Calculated properties

crystal; symmetry; case; theory; remark; result; measured
Zr3Fe2Ir; P4/mmm; -; LDA; -; "density of states N(E) averaged over approximately E_F ± 0.2 eV 0.664 states/eV per atom; spin polarisation in the vicinity of the Fermi level 46.85 %; maximum local spin moment 0.751 μ_B"; -
Ni2AuZn; I-4m2; (100) surface, 7.5 Å film; MGGAC; -; density of states N(E) averaged over approximately E_F ± 0.2 eV 1.073 states/eV per atom; -
Nb2TaHfC4 (11-20) surface; No. 160; 7.9 Å film; HSE; -; density of states N(E) averaged over approximately E_F ± 0.2 eV 0.237 states/eV per atom; -
TiPtSi2; Pmn21; (010) surface, 16.7 Å film; BEEF-vdW; -; density of states N(E) averaged over approximately E_F ± 0.2 eV 0.600 states/eV per atom; -
Co2Ru3; No. 164; -; HSE; -; "density of states N(E) averaged over approximately E_F ± 0.2 eV 0.554 states/eV per atom; spin polarisation in the vicinity of the Fermi level -17.67 %; maximum local spin moment 2.121 μ_B"; -
Zn2Ni6Pt (100) surface; No. 12; 3.8 Å film; vdW-DF; -; "density of states N(E) averaged over approximately E_F ± 0.2 eV 1.399 states/eV per atom; spin polarisation in the vicinity of the Fermi level -65.89 %; maximum local spin moment 0.715 μ_B"; -
Sn2Zn2Y; No. 63; -; optPBE-vdW; doubtful; density of states N(E) averaged over approximately E_F ± 0.2 eV 0.248 states/eV per atom; -
GaCo8 (001) surface; No. 139; 3.5 Å film; r²SCAN; -; "density of states N(E) averaged over approximately E_F ± 0.2 eV 0.606 states/eV per atom; spin polarisation in the vicinity of the Fermi level -48.63 %; maximum local spin moment 1.974 μ_B"; -
Zn2CaSrSi2; No. 164; -; HISS; -; density of states N(E) averaged over approximately E_F ± 0.2 eV 0.091 states/eV per atom; -
CaC2-type YC2 (001) surface; -; 6.1 Å film; r²SCAN+rVV10; -; density of states N(E) averaged over approximately E_F ± 0.2 eV 0.278 states/eV per atom; -
IrRu3Hf4; -; (100)-oriented film, about 11 Å thick ({110} on the underlying cubic axes); GGA-PBEsol; -; density of states N(E) averaged over approximately E_F ± 0.2 eV 0.516 states/eV per atom; -
CsCl-type PdCa; No. 221; -; HISS; -; density of states N(E) averaged over approximately E_F ± 0.2 eV 0.297 states/eV per atom; -
Pd2Sr2Ba (100) surface; No. 36; 6.7 Å film; LDA; -; density of states N(E) averaged over approximately E_F ± 0.2 eV 0.553 states/eV per atom; -
Heusler TiCo2Sn; Fm-3m; -; GGA-PBEsol; -; "density of states N(E) averaged over approximately E_F ± 0.2 eV 0.427 states/eV per atom; average band velocity magnitude at E_F 2.666 10⁵ m/s; spin polarisation in the vicinity of the Fermi level 27.94 %; maximum local spin moment 1.011 μ_B"; ordered moment 1.03 μB (for Co, Moment per Co)
CrW (001) surface; No. 129; 18.0 Å film; HSE12s; -; density of states N(E) averaged over approximately E_F ± 0.2 eV 0.624 states/eV per atom; -
Pt2YMgSi2 (11-20) surface; No. 164; 6.3 Å film; GGA-PBEsol; doubtful; density of states N(E) averaged over approximately E_F ± 0.2 eV 0.601 states/eV per atom; -
CuHfSc (110) surface; No. 107; 11.1 Å film; r²SCAN; -; density of states N(E) averaged over approximately E_F ± 0.2 eV 1.012 states/eV per atom; -
MnNi3Ga; -; (110) film, about 8 Å thick (on the ordered crystal's own axes), with Pd for the outermost Ni; r²SCAN; doubtful: this method may have relaxed the cell to another structure than the given one; "density of states N(E) averaged over approximately E_F ± 0.2 eV 0.629 states/eV per atom; spin polarisation in the vicinity of the Fermi level -25.27 %; maximum local spin moment 4.122 μ_B"; -
Ga3Co7 (010) surface; No. 12; 4.0 Å film; GGA-PBEsol; -; "density of states N(E) averaged over approximately E_F ± 0.2 eV 1.329 states/eV per atom; spin polarisation in the vicinity of the Fermi level -60.34 %; maximum local spin moment 1.792 μ_B"; -
YbIr; Pm-3m; (110) surface, 6.9 Å film; r²SCAN; doubtful; density of states N(E) averaged over approximately E_F ± 0.2 eV 4.059 states/eV per atom; -
CuBaGe3 (100) surface; No. 107; 9.0 Å film; PBEsol+SOC; doubtful; density of states N(E) averaged over approximately E_F ± 0.2 eV 0.326 states/eV per atom; -
CuPt3 (110) surface; No. 123; 7.7 Å film; vdW-DF2; -; density of states N(E) averaged over approximately E_F ± 0.2 eV 1.249 states/eV per atom; -
Sn4CuCo2 (10-11) surface; No. 166; 10.5 Å film; r²SCAN+rVV10; -; density of states N(E) averaged over approximately E_F ± 0.2 eV 0.786 states/eV per atom; -
Ni3La3Ge2 (001) surface; No. 63; 7.9 Å film; r²SCAN+rVV10; -; density of states N(E) averaged over approximately E_F ± 0.2 eV 0.889 states/eV per atom; -